DFT results

## trigonal TiWC₂ [P3m1, trigonal]
DFT-PBEsol results
volume: 12.0 Å³/atom

## orthorhombic W₂NbTaS₈ [Cmmm, orthorhombic], shear strain of +4.5% between the [001] and [100] directions
DFT (LDA) results
density of states within about 0.4 eV of the Fermi level: 0.437 states/eV per atom
energy relative to the unstrained cell: 8.644 meV/atom
shear stress: 3.276 GPa

## cubic titanium (Ti) [Fm3̄m, cubic]
MEAM (force field) results
bulk modulus: 109 GPa
lab value: Ti (P63/mmc): bulk modulus = 107.7 GPa (293 K)

## ReTe2 [Pa-3]
DFT (LDA) results
volume: 22.0 Å³/atom

## monoclinic copper germanium selenide (Cu₂GeSe₃) [Cm, monoclinic]
SevenNet-l3i5 (machine-learned potential) results
shear modulus (Hill average): 15.18 GPa
Young's modulus (Hill average): 41.78 GPa
highest zone-centre vibration of the computed cell: 243.1 cm⁻¹
energy relative to the Imm2 order: 44.84 meV/atom

## kesterite CZTSe [I4̄, tetragonal], ε_[001] = -1.5%, uniaxial
DFT-PBEsol results
energy relative to the unstrained cell: 0.618 meV/atom
uniaxial stress, positive in tension: -0.553 GPa

## orthorhombic SnGe₃O₈ [Immm, orthorhombic], [010] axis strained by +1.6%, remaining dimensions unchanged
DFT-PBEsol results
mean electron mass: 0.20 m_e

## murashkoite (iron monophosphide), (010) in-plane biaxial strain of +3%
WC results
largest spin moment on one atom: 0.590 μB
lab value: unstrained FeP (Pnma): ordered moment = 0.37 μB (for Fe, 4.2 K, Fe II site)

## rhombohedral SnZr₂Hf₂S₁₀ [R3̄m, rhombohedral]
MACE-MPA-0 (machine-learned potential) results
lowest optical phonon at the zone centre (negative if imaginary): 26.29 cm⁻¹

## HfSiO4 [P-3m1], at 2 GPa
CHGNet 0.3.0 (machine-learned potential) results
volume: 22.2 Å³/atom
lab value: HfSiO4 (I41/amd) at ambient pressure: volume = 10.73 Å³/atom (diffraction)

## cubic IrSi₂ [Fm3̄m, cubic], ε_[001] = -1.2%, uniaxial
optB88-vdW results
remark: without LO-TO splitting
top optical phonon: 307 cm-1

## CuPt-ordered Ga2PAs [R3m]
r2SCAN+D3(BJ) results
calculated smallest direct gap: 1.520 eV
lab value: GaP0.5As0.5 (alloy, F-43m): smallest direct gap = 2.04 eV (polycrystal, 1e+17 carriers per cm³, 300 K, electroreflectance)

## monoclinic TiZrSe₂Te₂ [P2/m, monoclinic], (001) in-plane biaxial strain of -0.8%
PBE+D3(BJ) results
lattice constant a: 6.215 Å
lattice constant b: 3.646 Å
lattice constant c: 6.435 Å
density: 6.292 g/cm³
mean distance to the nearest neighbour: 2.657 Å
shortest distance from Se to its first shell of neighbours: 2.587 Å

## Fe2CoMn [P4/mmm]
revTPSS results
density of states within about 0.2 eV of the Fermi level: 0.792 states/eV per atom
mean Fermi velocity: 2.436 10⁵ m/s
spin polarisation near the Fermi level: 23.74 %
largest spin moment on one atom: 2.412 μB

## monoclinic SnSiO₄ [C2/m, monoclinic]
DFT-PBEsol results
volume: 19.2 Å³/atom

## monoclinic Nb₃Ta₃As₂P₄ [Cm, monoclinic]
PET-OMAD-S (machine-learned potential) results
volume: 16.0 Å³/atom

## trigonal NiCo₂Si₆ [P3̄m1, trigonal], ε_[0001] = +1.2%, uniaxial
DFT-PBE results
lattice constant a: 3.790 Å
lattice constant c: 9.482 Å
density: 4.859 g/cm³
mean distance to the nearest neighbour: 2.320 Å
shortest distance from Si to its first shell of neighbours: 2.308 Å
longest distance from Si to its first shell of neighbours: 2.698 Å

## trigonal Ti₂TaSi₃C₆ [P3m1, trigonal]
DFT-PBEsol results
lattice constant a: 3.185 Å
lattice constant c: 16.02 Å
density: 5.111 g/cm³
mean distance to the nearest neighbour: 1.946 Å

## wurtzite aluminum antimonide [P6₃mc, hexagonal]
revPBE+D3(BJ) results
volume: 28.4 Å³/atom
lab value: AlSb (F-43m): volume = 28.86 Å³/atom (diffraction)

## MoWSe₄, 2D slab, in-plane εxx = εyy = +3%
MACE-MPA-0 (machine-learned potential) results
lowest optical phonon at the zone centre (negative if imaginary): 89.36 cm⁻¹

## tetragonal AlLaSi [I4₁md, tetragonal], (001) in-plane biaxial strain of +2%
PBE+D3 results
energy relative to the unstrained cell: 7.666 meV/atom
mean in-plane stress, positive in tension: 2.727 GPa

## WMoS3Se [P3m1], +1.6% biaxial strain in the (0001) plane, other dimensions held
rev-vdW-DF2 results
remark: doubtful: the gap is so narrow that the bands may be crossed or inverted
calculated band gap: 0.08 eV

## SbGaPAs [Pmm2]
DFT-PBEsol results
energy of formation: 0.15 eV/atom

## Ta2VC3 [I4/mmm]
PET-OMat-S (machine-learned potential) results
shear modulus (Hill average): 186.5 GPa
Young's modulus (Hill average): 464.4 GPa
elastic constant C11: 563.2 GPa
elastic constant C12: 223.0 GPa
elastic constant C13: 152.4 GPa
elastic constant C33: 554.4 GPa